Simulation summary

Crystal & Symmetry & Case & Functional & Remark & Result & experiment \\
\hline
HfTi₂VO₈ & P2, #3 & - & DFT-PBE & - & largest atomic spin magnetic moment 0.884 Bohr magnetons & - \\
ilmenite-type MnSnO₃ & R3̄, #148 & +3% equibiaxial strain in (0001), other strain components zero & DFT-PBE & - & largest atomic spin magnetic moment 4.461 Bohr magnetons; energy relative to the unstrained structure 23.58 meV atom⁻¹; avg. in-plane stress (+ = tension) 9.848 GPa & - \\
VOCl & Pmmn & +0.75% biaxial strain in the (001) plane & r²SCAN+D3(BJ) & - & largest atomic spin magnetic moment 1.530 Bohr magnetons; energy relative to the unstrained structure 1.145 meV atom⁻¹; avg. in-plane stress (+ = tension) 1.478 GPa & unstrained VOCl (orthorhombic, Pmmn): ordered moment = 1.48 μB (for V, 4 K) \\
CuCrS2 & R3m & +1% biaxial strain in the (0001) plane & PBEsol+U & - & largest atomic spin magnetic moment 3.160 Bohr magnetons & unstrained CuCrS2 (R3m): ordered moment = 2.37 μB (for Cr, by neutron diffraction) \\
Ba₂VTeO₆ & R3̄m, #166 & - & DFT (r2SCAN) & - & largest atomic spin magnetic moment 2.550 Bohr magnetons & - \\
Tl5MnO4 & Pmn21 & - & PBE+U & - & largest atomic spin magnetic moment 3.820 Bohr magnetons & - \\
Hf₂NbTiO₈ & I4̄2m, #121 & - & WC & - & largest atomic spin magnetic moment 0.753 Bohr magnetons & - \\
MnTe & P63/mmc & -1% uniaxial strain along [11-20] & DFT-PBEsol & not the ground state & largest atomic spin magnetic moment 3.472 Bohr magnetons; energy relative to the unstrained structure 0.419 meV atom⁻¹; uniaxial normal stress (compression negative) -0.584 GPa & MnTe (P63/mmc): ordered moment = 4.62 μB (for Mn, at 2 K, by neutron diffraction, on a single crystal) \\
spinel CoRh₂O₄ & - & +2% biaxial strain parallel to (001) & mBJ & - & largest atomic spin magnetic moment 2.753 Bohr magnetons & CoRh2O4 (Fd-3m): ordered moment = 3.11 μB (for Co, at 4 K, by neutron diffraction, on a powder) \\
VMnGa₅ & Cmmm, #65 & - & DFT-PBE & - & largest atomic spin magnetic moment 2.470 Bohr magnetons & - \\
HfZrNiSi₄ & Cmcm, #63 & - & DFT-PBE & - & largest atomic spin magnetic moment 0.000 Bohr magnetons & - \\
ZrCr₂N₃ & P3̄m1, #164 & - & DFT-PBEsol & doubtful & largest atomic spin magnetic moment 2.074 Bohr magnetons & - \\
CaFe₂As₂O₈ & P1, #1 & - & DFT (r2SCAN) & - & largest atomic spin magnetic moment 3.630 Bohr magnetons & - \\
PbBiFeTiO₆ & Imm2, #44 & +3% biaxial strain parallel to (001) & DFT-PBEsol & - & largest atomic spin magnetic moment 3.880 Bohr magnetons; energy relative to the unstrained structure 10.68 meV atom⁻¹; avg. in-plane stress (+ = tension) 4.325 GPa & - \\
Mo₈CoSi₂Sb₄ & I4̄2m, #121 & - & DFT-PBE & - & largest atomic spin magnetic moment 0.000 Bohr magnetons & - \\
LiSnVF₆ & P312, #149 & - & PBE+U & - & largest atomic spin magnetic moment 1.890 Bohr magnetons & - \\